Measurements on BiSb (R-3m) find a density of 8.392 g/cm³ (284.15 K, specific gravity of Bi-Sb alloy).
Q: What does LDA give for BiSb (R3m)?
A: The unit-cell parameter a is 4.411 Å, the c is 11.27 Å, the density is 8.681 g/cm^3, the avg. NN distance r_NN is 2.989 Å and the shortest interatomic distance is 2.989 Å.

Task: estimate the MACE-MPA-0 (machine-learned potential) result for FeCo4 (I4/mmm).
Answer: VRH shear modulus G 70.91 GPa, E_Hill 185.4 GPa, elastic constant C11 263.0 GPa, elastic constant C12 48.06 GPa, elastic constant C13 158.2 GPa and elastic constant C33 236.6 GPa

Q: What does GGA-PBE give for trigonal NbMoN2 (P3m1)?
A: The formation energy from the elements is -0.74 eV/atom.

Q: What does GGA-PBE give for a substitutional vanadium impurity at the Ti site in rhombohedral Ti2CN (R-3m) (1-in-14 replacement)?
A: The mean density of states in a window of roughly ±0.4 eV centred on E_F is 0.332 states/eV per atom.

Q: What does PBE+D2 give for the (110) surface of zinc-blende SiGe (F-43m) (9.8 Å film, hydrogen-capped)?
A: The CBM depth below vacuum is 3.42 eV.

Task: estimate the LDA result for orthorhombic platinum monogermanide(010) surface (d_slab = 5.5 Å) (remark: doubtful: it includes the strain energy of another functional's geometry).
Answer: γ_surf 1.65 J/m2

Task: estimate the GGA-PBEsol result for the (010) surface of InGaAlAs3 (Cm) (4.1 Å film).
Answer: IP 5.34 eV

Q: What does HSE06@PBE give for the (10-10) surface of AlIn2Ga3As6 (P31m) (12.3 Å film)?
A: The CBM depth below vacuum is 3.68 eV.

Q: What does GGA-PBEsol give for the V_F⁰ defect (next to 1 Ni) in orthorhombic dipotassium nickel tetrafluoride (K2NiF4) (Fmmm) (periodic cell with 28 atoms)?
A: The mean outward displacement of first-shell atoms from the defect site is -0.117 Å and the maximum atomic displacement in the host lattice is 0.296 Å.

Task: estimate the HSE06@PBE result for trigonal ordered Cd0.5Hg0.5S(11-20) surface (P3m1) (d_slab = 8.4 Å).
Answer: theoretical electronic band gap 2.13 eV

Task: estimate the GGA-PBE result for a (001) film of ZrC (about 9 Å thick, with Ti for the outermost Zr).
Answer: theoretical electronic band gap 0.00 eV

Q: What does PBE+D3(BJ) give for monoclinic ZrTiSeS5 (Pm)?
A: The formation energy from the elements is -1.22 eV/atom.

Task: estimate the GGA-PBEsol result for the P_Si defect (next to 4 Si) in tetragonal Si3C (P-4m2) (3.33% P-doped, under +1.2% (001) epitaxial strain).
Answer: unit-cell parameter a 3.454 Å, c 4.939 Å, ⟨d⟩ from the doped site to its 4 NNs 2.260 Å and relative change in mean atomic volume -0.618 %

Q: What does PET-OMAD-S (machine-learned potential) give for trigonal PbSi5 (P3m1)?
A: The formation energy from the elements is 0.23 eV/atom.

Q: What does SCAN give for the Pd_Ni defect (site 2 of 2) in monoclinic IrPtNi2Si4 (Pm) (with 25% palladium and -1% equibiaxial strain parallel to (100) in the ordered crystal's frame)?
A: The mean density of states in a window of roughly ±0.4 eV centred on E_F is 0.250 states/eV per atom.

Experiment gives BaFe2As2 (122-type iron arsenide, I4/mmm) a work function of 1.8 eV ((001) face, photoemission spectroscopy).
Task: estimate the GGA-PBE result for tetragonal barium iron arsenide(101) surface (d_slab = 3.8 Å) (remark: doubtful).
Answer: work function Φ 4.23 eV

Task: estimate the GFN1-xTB (tight binding) result for Ge3CSi16 (P1).
Answer: harmonic mean of the directional hole effective masses 0.342 m_0 and mixing energy relative to GeSi4 and CSi4 in the Cm structure 5.596 meV/atom

Q: What does r2SCAN+D3(BJ) give for the Sb_Se defect in hexagonal WMoS2Se2 (P-6m2) (1-in-8 replacement) (remark: doubtful: the moment doesn't fit the electron count, so bands are partly filled on this k-mesh)?
A: The net spin magnetic moment per cell is 0.753 μB and the largest local spin magnetic moment μ_spin is 0.084 μB.

Task: estimate the PBE+D3(BJ) result for As substituting for S (site 1 of 3) in WMoS3Te (P-6m2) (1 in 18).
Answer: substitutional energy 1.71 eV

Task: estimate the PBE+D3 result for an isolated sheet of tetragonal Ge2CO2 (I-4m2) (1 monolayer).
Answer: electron effective mass 0.32 m_0

Task: estimate the vdW-DF-C09 result for Ge substituting for Ga in Ir4In5Ga3 (P-43m) (1 in 6) (remark: doubtful: it includes the strain energy of another functional's geometry).
Answer: substitutional energy 0.25 eV

Q: What does PBE0@PBE give for monoclinic ordered Ge0.25Si0.75(001) surface (P2/m) (20.1 Å thick hydrogen-passivated film)?
A: The IP is 5.02 eV.

Task: estimate the PET-MAD-S 1.6 (machine-learned potential) result for tetragonal YPd2Sb2(100) surface (P4/nmm) (d_slab = 8.9 Å).
Answer: γ_surf 0.68 J/m2

Task: estimate the GGA-PBEsol result for the (110) surface of LiMg2Pt (Fm-3m) (6.8 Å film).
Answer: mean density of states in a window of roughly ±0.2 eV centred on E_F 0.449 states/eV per atom

Task: estimate the LDA result for tetragonal ZrLiSiAs(100) surface (P4/nmm) (d_slab = 7.3 Å).
Answer: work function Φ 4.17 eV

Q: What does GGA-PBEsol give for orthorhombic FeCoB2(100) surface (Pmn2_1) (d_slab = 7.5 Å)?
A: The avg. NN distance r_NN is 1.924 Å, the vertical distance between the film's topmost and bottommost nuclei is 5.904 Å and the shortest interatomic distance is 1.788 Å.

Q: What does LDA give for hexagonal ZrMoN2 (P-6m2) (remark: doubtful: it includes the strain energy of another functional's geometry)?
A: The formation energy from the elements is -1.48 eV/atom.

Q: What does r2SCAN+D3(BJ) give for the I_S defect (next to 3 Mo) in hexagonal MoVS4 (P-6m2) (1-in-16 replacement)?
A: The mean density of states in a window of roughly ±0.4 eV centred on E_F is 0.241 states/eV per atom, the spin polarisation of the electronic states near the Fermi level is -40.54 %, the net spin magnetic moment per cell is 3.199 μB and the largest local spin magnetic moment μ_spin is 0.748 μB.

Task: estimate the GGA-PBEsol result for the (100) surface of Ga4AlBi5 (Imm2) (4.5 Å film).
Answer: avg. NN distance r_NN 2.708 Å, vertical distance between the film's topmost and bottommost nuclei 2.919 Å and shortest interatomic distance 2.704 Å

Q: What does PET-OMat-S+D3(BJ) (machine-learned potential) give for CsGaS2-mC16 (C2/c)?
A: The formation energy from the elements is -1.16 eV/atom.

Q: What does HSE give for orthorhombic Cd3SSe2 (Cmc2_1)?
A: The theoretical electronic band gap is 1.68 eV.

Task: estimate the TPSS result for tetragonal Mg2SnSiN4 (I-4).
Answer: harmonic mean of the directional hole effective masses 1.066 m_0